zinc-blende GaAs (F-43m)
functional: HSE06+D3
magnetization M: 0.00 μB per atom

tetragonal Rb5PdO2Te (101) (P4/mmm)
functional: r2SCAN+rVV10
surface energy: 0.32 J m-2

monoclinic BiNiO3 (P21/c)
functional: r2SCAN
shear modulus μ: 61 GPa
E-modulus: 159 GPa

hexagonal Rb3LuGe2O7 (10-14) (P63/mmc)
functional: r2SCAN
remark: perhaps lowered by a distortion
surface energy: 0.92 J m-2

mullite-type Bi2Al4O9, temperature: 300
functional: r2SCAN
largest principal value of the r2SCAN BTE lattice thermal conductivity tensor at 300 K: 10.07 W/mK
Tr(κL)/3 of the isotopically pure material at 300 K (BTE, r2SCAN functional): 9.10 W/mK
τ_4ph⁻¹/τ_tot⁻¹ for heat-carrying modes (r2SCAN-BTE, T = 300 K): 5.5 %
phonon mean free path at 50% cumulative lattice thermal conductivity at 300 K (BTE, r2SCAN): 114.0 nm
phononic thermal conductivity κph parallel to the crystallographic a axis at 300 K from the BTE at the r2SCAN level: 8.06 W/mK
r2SCAN lattice thermal conductivity κL in the b direction at 300 K from the phonon Boltzmann equation: 9.01 W/mK

monoclinic MgGa6Al5Nb3O24 (10-1) (Cm)
functional: r2SCAN
surface energy: 1.15 J m-2

zircon-type LuVO4
functional: r2SCAN+U with the gap of HSE06, with independent particles
extinction coefficient κ of the film at a wavelength of 193 nm: 0.68
Re(ñ) of the film at 193 nm: 2.34

rhombohedral CuNbO3 (R-3c), wavelength: 193
functional: HSE06 with independent particles, at long wavelengths
independent-particle refractive index n(λ → ∞) from the HSE06 band structure: 2.57
zero-frequency IPA birefringence from the HSE06 band structure: 0.000

marcasite-type RuTe2 (Pnnm), (101) surface
functional: r2SCAN
ionization energy: 4.82 eV

orthorhombic Mg2SnGeN4 (Pmn21)
functional: r2SCAN
optical dielectric constant: 5.12
frequency of the lowest-lying optic mode at the zone centre: 108 cm-1
highest Γ-point phonon frequency including LO–TO splitting: 773 cm-1

monoclinic AgCdBS3 (Cc)
functional: r2SCAN
high-frequency dielectric constant ε∞ (r2SCAN): 6.54

orthorhombic CuGeO3
functional: HSE06
computed smallest direct gap: 3.95 eV
measured: CuGeO3 (dehydrated dioptase type, R-3): band gap = 3.47 eV (powder, 300 K, UV-VIS reflectance)

FeHf4S8 (F-43m)
functional: r2SCAN+rVV10
density: 6.23 g/cm^3
energy relative to competing phases: 72 meV per atom
atomization energy per atom: 5.92 eV atom⁻¹
DOS(EF): 0.43 per eV per atom

tetragonal TeO (P42/mmc)
functional: r2SCAN
magnetization M: 0.00 μB per atom

monoclinic Al2Ge2O7 (P2/m)
functional: DD-r2SCANH with spin-orbit coupling
computed energy gap: 6.18 eV

rhombohedral Ti7NbN8 (R-3m)
functional: r2SCAN
magnetization M: 0.00 μB per atom

alpha-WSi2
functional: G₀W₀@r2SCAN
inelastic lifetime τ of 2 eV electrons in the G0W0 approximation: 26.1 fs
electron inelastic mean free path λ at 2 eV in the G0W0 approximation: 18.0 nm
electron inelastic mean free path λ at 5 eV in the G0W0 approximation: 4.1 nm
G0W0 quasiparticle lifetime of holes 2 eV below the Fermi level: 23.8 fs
inelastic mean free path (IMFP) of 2 eV holes from G₀W₀: 12.5 nm

trigonal ScHf4Ag2B8 (P3m1)
functional: r2SCAN
ρph(300 K) along the best-conducting direction (r2SCAN): 21.46 μΩ cm
ρ_max/ρ_min over crystal directions in r2SCAN: 1.85
ρph(77 K) from Ziman's formula with r2SCAN: 3.48 μΩ cm
r2SCAN relative temperature coefficient of the electron-phonon resistivity, d(ln ρ)/dT, at 300 K: 0.416 % per K
τ_Drude(300 K): 19.6 fs
plasma energy ħω_p (r2SCAN): 3.14 eV

orthorhombic IrSbS3 (Pnma)
functional: r2SCAN
volume per atom: 20.1 A^3/atom

CaCl2-type PtO2
functional: r2SCAN
magnetization M: 0.00 μB per atom

rhombohedral Sr2MgTeO6 (R-3m)
functional: G₀W₀@r2SCAN (with r2SCAN's spin-orbit coupling added)
smallest direct bandgap in single-shot GW (G₀W₀) with spin–orbit effects: 6.05 eV
computed difference between the direct and fundamental band gaps (G0W0+SOC): 0.00 eV

tetragonal Ti4O3NF4 (P4/mmm)
functional: r2SCAN
bandwidth of hyperbolic dispersion: 0.36 eV
chroma C*: 27
color coordinate L*: 57
a* (+ red, − green): 8
CIELAB b*: 26
minimum plasma energy over polarizations: 2.71 eV

monoclinic PtVB5As2P4O26 (P2)
functional: HSE06
computed smallest direct gap: 2.33 eV

tetragonal ordered K0.5Na0.5Si (I41/acd)
functional: HSE06
computed smallest direct gap: 1.53 eV

Al7Sn2GeSiSb7 (P3m1)
functional: r2SCAN+rVV10
energy relative to competing phases: 29 meV per atom
atomization energy per atom: 3.58 eV atom⁻¹

trigonal Ra3Ti2SnO9 (P-3m1), start: r²SCAN, carriers: holes
functional: G₀W₀@r2SCAN, with spin-orbit coupling where it matters, at 300 K
valence-band density of states mass from G₀W₀: 1.42 m₀

TlAg2RhO4 (P-31m), temperature: 300, grain: 50, mass of: Tl, mass: 114.8
functional: Boltzmann equation in r2SCAN, with Tl's mass set to 114.8
orientationally averaged lattice thermal conductivity κ_lat with boundary scattering in 50 nm grains and the mass of one element changed (r²SCAN-BTE, T = 300 K): 4.37 W/mK

trigonal Al2RhTa3O6F12 (P-3)
functional: the Bethe-Salpeter equation (on r2SCAN's bands)
BSE binding energy of the lowest singlet exciton: 4.417 eV
E(S1) − E(T1): 622.1 meV
splitting between the lowest singlet and the first non-dark singlet: 3496 meV

HP3-SiS2 (110)
functional: r2SCAN
surface energy: 0.67 J m-2

CaGeO3 wollastonite
functional: r2SCAN
bulk modulus B: 88 GPa
measured: bulk modulus = 82 GPa (wollastonite)

orthorhombic Hf4Be2GeSiTe2 (Pmm2), element: Ge
functional: r2SCAN+rVV10
Ge EFG Vzz: -1.35 10²¹ V/m²
EFG asymmetry parameter η at Ge: 0.30
quadrupole coupling of ⁷³Ge: 6.41 MHz
frequency of ⁷³Ge's highest NQR line: 1.06 MHz

LiCaTiTaO6 (R3)
functional: r2SCAN
volume per atom: 11.2 A^3/atom